{"formula": "CdZnSSe", "sg": "R3m", "case": "(11-20) surface, 8.1 Å film", "xc": "Stillinger-Weber (force field)", "surface formation energy [J/m^2]": 0.9}
{"formula": "CoTi", "sg": "Pm-3m", "case": "(110) surface, 8.3 Å film", "xc": "DFT-LDA", "remark": "doubtful", "electron work function [eV]": 4.2}
{"formula": "MnZn4Se5", "sg": "R3m", "case": "(11-20) surface, 6.1 Å film", "xc": "DFT (PBE)", "largest local spin magnetic moment μ_spin [Bohr magnetons]": 4.182}
{"formula": "beta-tin Si", "case": "(001) face, 12.4 Å thick film", "xc": "DFT-LDA", "remark": "doubtful: it includes the strain energy of another functional's geometry", "surface formation energy [J/m^2]": 1.2, "experimental value": "Si (Fd-3m): surface energy 1.24 J/m²"}
{"formula": "monoclinic AlAs4Ga3", "sg": "No. 8", "case": "(010) face, 9.9 Å thick film", "xc": "HSE06@PBE", "ionization potential [eV]": 5.6}
{"formula": "orthorhombic AuNaPb", "sg": "No. 69", "xc": "PET-OMAD-S (machine-learned potential)", "compression modulus [GPa]": 43}
{"formula": "triclinic BiSb3Se3Te3", "sg": "No. 1", "case": "neutral Vac_Sb defect (next to 4 Se and 2 Te), 30-site supercell, all Δμ = 0 relative to the elemental phases", "xc": "DFT-LDA", "remark": "doubtful", "E_form [eV]": 1.5}
{"formula": "Au3In", "sg": "Pmmn", "case": "(100) surface, 9.6 Å film", "xc": "PBE+D3(BJ)", "remark": "doubtful: it includes the strain energy of another functional's geometry", "surface formation energy [J/m^2]": 1.2}
{"formula": "tetragonal Al5AsP4", "sg": "No. 82", "case": "(100) face, 13.1 Å thick film", "xc": "PBE+D3(BJ)", "ionization potential [eV]": 5.1}
{"formula": "rock-salt FNa", "sg": "No. 225", "case": "(001) face, 13.9 Å thick film", "xc": "revPBE+D3(BJ)", "ionization potential [eV]": 6.7}
{"formula": "NaNO2", "sg": "Imm2", "case": "(010) surface, 11.0 Å film", "xc": "DFT (PBE)", "surface formation energy [J/m^2]": 0.3}
{"formula": "orthorhombic LaTe3", "sg": "No. 63", "case": "two-dimensional crystal, 2-layer-thick film", "xc": "PBE+D3(BJ)", "electron work function [eV]": 5.0, "experimental value": "LaTe3 (Cmcm): work function 4.7 eV (film, 20 nm, (010) face, Kelvin probe force microscopy immediately after exfoliation)"}
{"formula": "orthorhombic CaI2", "sg": "No. 58", "xc": "DFT-LDA", "formation energy per atom [eV/atom]": -2.0, "experimental value": "CaI2 (P-3m1): formation enthalpy -535.9 kJ/mol (298 K)"}
{"formula": "CoNiCuAl", "sg": "I-4m2", "case": "neutral Ni vacancy, 32-atom cell, from the pure elements", "xc": "DFT (PBEsol)", "E_form [eV]": 1.4}
{"formula": "β-Si3N4", "sg": "P63/m", "case": "(0001) surface, 5.9 Å film", "xc": "PET-OMat-S (machine-learned potential)", "surface formation energy [J/m^2]": 2.6, "experimental value": "Si3N4 (phase not stated): mean surface energy 1.8 J/m² (powder, clean, not oxidised)"}
{"formula": "NiSi2", "case": "(111) slab, thickness ~9 Å, Cu replacing the outermost Si atoms", "xc": "DFT (PBEsol)", "mean density of states in a window of roughly ±0.2 eV centred on E_F [states/eV per atom]": 0.413}
{"formula": "orthorhombic NbO4Ti", "sg": "No. 65", "xc": "DFT (r2SCAN)", "remark": "doubtful: the average over energy may be far from the value at the Fermi level itself, and can even change the other way", "mean density of states in a window of roughly ±0.4 eV centred on E_F [states/eV per atom]": 0.454}
{"formula": "orthorhombic PtSi2Ti", "sg": "No. 31", "case": "(100) face, 5.3 Å thick film", "xc": "SevenNet-l3i5 (machine-learned potential)", "surface formation energy [J/m^2]": 1.5}
{"formula": "hexagonal SSeV", "sg": "No. 186", "xc": "PBE+D3(BJ)", "length of lattice vector a [Å]": 3.207, "lattice parameter c [Å]": 11.83, "mass density [g/cc]": 5.105, "average nearest-neighbor distance [Å]": 2.377, "mean layer spacing [Å]": 5.914}
{"formula": "Co3ZnSi5", "sg": "P3m1", "case": "(11-20) surface, 5.7 Å film", "xc": "WC", "electron work function [eV]": 4.6}
{"formula": "tetragonal Cu6P5Sr2", "sg": "No. 139", "case": "(101) face, 8.1 Å thick film", "xc": "DFT (PBE)", "surface formation energy [J/m^2]": 0.8}
{"formula": "Zr2Sn2S5Se3", "sg": "Pm", "xc": "PET-OMAD-S+D3(BJ) (machine-learned potential)", "atomic volume [Å³/atom]": 22}
{"formula": "ScAlCl6", "sg": "R-3", "xc": "PET-OMat-S (machine-learned potential)", "polycrystalline shear modulus in the Voigt-Reuss-Hill approximation [GPa]": 24.38, "Young's modulus E in the Hill approximation [GPa]": 55.92, "second-order elastic constant C11 [GPa]": 50.43, "second-order elastic constant C12 [GPa]": 0.18, "second-order elastic constant C13 [GPa]": 19.53, "second-order elastic constant C33 [GPa]": 73.10}
{"formula": "PtSe2Te2Ti", "case": "Bi_Te defect (next to 3 Ti) in a sheet, 1 out of 8", "xc": "DFT (PBE)", "remark": "doubtful", "electron work function [eV]": 4.9}
{"formula": "monoclinic Al2NiZn", "sg": "No. 11", "case": "(100) face, 12.4 Å thick film", "xc": "DFT (PBE)", "surface formation energy [J/m^2]": 1.1}
{"formula": "monoclinic S7Se3Sn5", "sg": "No. 8", "xc": "PET-OMAD-S+D3(BJ) (machine-learned potential)", "formation energy per atom [eV/atom]": -0.5}
{"formula": "orthorhombic CuO3Ta", "sg": "No. 63", "case": "neutral Vac_O defect (3-fold site), 30-site supercell", "xc": "PBE0", "calculated largest energy gap near the Fermi level [eV]": 3.719, "calculated electronic gap between occupied and empty levels [eV]": 3.719, "experimental value": "undoped CuO3Ta (R-3c): band gap 2.23 eV (powder, diffuse reflectance)"}
{"formula": "monoclinic HfS3", "sg": "No. 11", "case": "two-dimensional crystal, 1L", "xc": "HSE06@PBE", "calculated band gap E_g [eV]": 2.0, "experimental value": "bulk HfS3 (P21/m): band gap 1.95 eV"}
{"formula": "orthorhombic C3Ta2Zr", "sg": "No. 59", "case": "N_C defect (next to 2 Ta and 4 Zr), dopant: N, 16.7%", "xc": "LAK", "mean density of states in a window of roughly ±0.4 eV centred on E_F [states/eV per atom]": 0.271}
{"formula": "trigonal Bi3Ga2In", "sg": "No. 156", "case": "neutral Vac_In defect, 24-site supercell", "xc": "DFT (PBE)", "remark": "doubtful", "mean density of states in a window of roughly ±0.4 eV centred on E_F [states/eV per atom]": 0.387}
{"formula": "CoFe", "case": "(110) slab, ≈8-Å-thick layer", "xc": "rev-vdW-DF2", "electron work function [eV]": 5.1}
{"formula": "rhombohedral Cl6GaTi", "sg": "No. 146", "case": "two-dimensional crystal, 2-layer-thick film", "xc": "DFT (r2SCAN)", "EA [eV]": 5.4}